B3 aluminum arsenide was studied in GFN1-xTB (tight binding), where its volume equals 21.7 Å³/atom. When AlAs (F-43m) is measured, the volume is 22.67 Å³/atom (diffraction).

orthorhombic NaLaAl2Ge2 (space group Pmm2, #25) was studied in PET-MAD-S 1.6 (machine-learned potential), where its volume equals 23.7 Å³/atom.

CdMg2ZnS3Se (space group Cm) (+1.2% biaxial strain in the (001) plane) was studied in PBEsol, where its volume equals 23.1 Å³/atom.

Within optB88-vdW, magnesite (magnesium carbonate) (space group R-3c, #167) (+3% biaxial strain in the (0001) plane) is found to have a volume of 9.9 Å³/atom. In the lab, unstrained MgCO3 (R-3c) shows a volume of 9.32 Å³/atom (diffraction).